DFT results

1. zinc-blende InP [F-43m, No. 216]: HSE06@PBE calculated smallest direct gap 1.360 eV; vs observed: band gap 1.35 eV (cubic (-43m))
2. (110) c-BN surface, 16.6 Å thick film: PBE0@PBE electron affinity 3.29 eV; vs observed: BN (cubic, F-43m): electron affinity -0.3 eV
3. MnP-type PdSi [Pnma], Ga substituting for Si, 12.5% Ga: PBEsol density of states within about 0.4 eV of the Fermi level 0.263 states/eV per atom
4. ordered SnS1.75Se0.25 [Cm, No. 8]: PBE+D3(BJ) volume 22.9 Å³/atom
5. Br6 Fe1 Ni2 [C2/m, No. 12]: rev-vdW-DF2 largest spin moment on one atom 3.492 μB
6. MgCdZn2O4 [Pm], neutral Cd vacancy, 32-atom cell, from the pure elements: PBEsol defect formation energy 4.62 eV
7. ordered HgS0.2Te0.8 [Imm2, No. 44]: Stillinger-Weber (force field) shear modulus (Hill average) 14.95 GPa, Young's modulus (Hill average) 40.51 GPa, Poisson's ratio (Hill average) 0.355, longitudinal speed of sound in a polycrystal 2.866 km/s, transverse speed of sound in a polycrystal 1.359 km/s, elastic Debye temperature 143.8 K
8. (101) Bi2 O2 Se1 surface [I4/mmm, No. 139], 7.5 Å thick film: PBE surface energy 0.33 J/m2
9. As1 Ga3 In3 P1 Sb4 [Cm, No. 8]: PBE+D3(BJ) (remark: doubtful: it includes the strain energy of another functional's geometry) energy of formation -0.10 eV/atom
10. NaNO2 [Imm2], (010) surface, 13.6 Å film: PBE ionization energy 6.29 eV
11. Sn3Si5C4 [Pm]: PBE density of states within about 0.4 eV of the Fermi level 0.286 states/eV per atom
12. CoNiSi2 [Pmn21], (100) surface, 9.5 Å film: PBE surface energy 1.99 J/m2
13. Hf1 O8 Sn1 Zr2, sheet: optB88-vdW mean electron mass 0.38 m_e
14. MnNiCl4, In substituting for Mn in a sheet, 16.7% In: HSE06 ionization energy 4.29 eV
15. NaCl-type TlI: LDA (remark: doubtful: it includes the strain energy of another functional's geometry) energy of formation -0.74 eV/atom; vs observed: TlI (Cmcm): formation enthalpy -29.6 kcal/mol, or -0.642 eV/atom (single crystal, 298 K)
16. Pd2Pt4Ge3 [Amm2], (010) surface, 5.8 Å film: LDA work function 5.39 eV
17. C [R-3, No. 148]: non-SCC DFTB+LJ (tight binding) volume 5.9 Å³/atom; vs observed: C (Fd-3m): volume 5.67 Å³/atom (313 K, diffraction)
18. (101) Al1 K1 Te2 surface [I4/mcm, No. 140], 10.7 Å thick film: LDA (remark: doubtful: it includes the strain energy of another functional's geometry) surface energy 0.47 J/m2
19. (11-20) Pb1 S1 Se1 Sn1 surface [R3m, No. 160], 4.3 Å thick film: optB88-vdW ionization energy 4.93 eV
20. (11-20) ordered Cd0.5Zn0.5S surface [R3m, No. 160], 6.0 Å thick film: PBE surface energy 0.37 J/m2
21. NbW2Mo [Cmm2], (010) surface, 6.7 Å film: revPBE (remark: doubtful: it includes the strain energy of another functional's geometry) surface energy 2.95 J/m2
22. BiSb3STe5 [Cm]: r²SCAN+D3(BJ) calculated band gap 0.17 eV
23. Ga12Te9Se2S [P31m]: PBE (remark: doubtful) mean electron mass 0.12 m_e
24. rock-salt InN [Fm-3m], (110) surface, 8.3 Å film: PBE mean distance to the nearest neighbour 2.284 Å, distance between the film's outermost nuclei 6.592 Å, shortest distance between two atoms 2.225 Å
25. MgZnF4 [P-421m], (100) surface, 9.5 Å film: HSE06@PBE calculated band gap 6.91 eV
26. C2 Ta1 V1 [R-3m, No. 166]: PBE density of states within about 0.2 eV of the Fermi level 0.413 states/eV per atom, mean Fermi velocity 4.857 10⁵ m/s
27. (0001) Sm surface [P6_3/mmc, No. 194], 6.1 Å thick film: PBE work function 2.88 eV; vs observed: Sm (rhombohedral, R-3m): work function 2.7 eV
28. Ti2CO [R-3m], (11-20) surface, 7.5 Å film: PBEsol mean distance to the nearest neighbour 2.036 Å, distance between the film's outermost nuclei 6.080 Å, shortest distance between two atoms 1.998 Å
29. ordered Al0.5Ga0.5Te0.25Se0.25S0.5, sheet: r2SCAN calculated band gap 1.72 eV
30. (110) Si2 Sn1 surface [I4/mmm, No. 139], 7.1 Å thick film: MACE-MPA-0 (machine-learned potential) surface energy 0.49 J/m2
31. LaGe2TaO8 [I-4m2]: PBEsol mean electron mass 0.43 m_e
32. 9R Li, neutral V_Li defect (site 1 of 2), 48 atoms/cell: PBEsol density of states within about 0.4 eV of the Fermi level 0.473 states/eV per atom